## ZnHfO3 in R3c
PBEsol results
calculated min. direct gap: 3.536 eV

## Cl$_{6}$NS$_{2}$Sb in Immm, orthorhombic, at a pressure of 8 GPa
DD-RSH-CAM results
calculated min. direct gap: 2.660 eV

## Cu$_{2}$GeO$_{4}$ in C2/c, monoclinic, (110) biaxial strain, ε = -1.5%
HSE06 results
calculated min. direct gap: 3.880 eV
largest atomic spin magnetic moment: 0.740 Bohr magnetons
measured: unstrained Cu2GeO4 (I41/amd): ordered moment = 0.89 μB (for Cu, 2 K, neutron powder diffraction)

## CI$_{2}$Se$_{4}$ in Pna2$_{1}$, orthorhombic
HSE06+D3 results
calculated min. direct gap: 2.490 eV
directional harmonic mean hole mass ⟨1/m$_{h}$*⟩⁻¹: 1.584 m0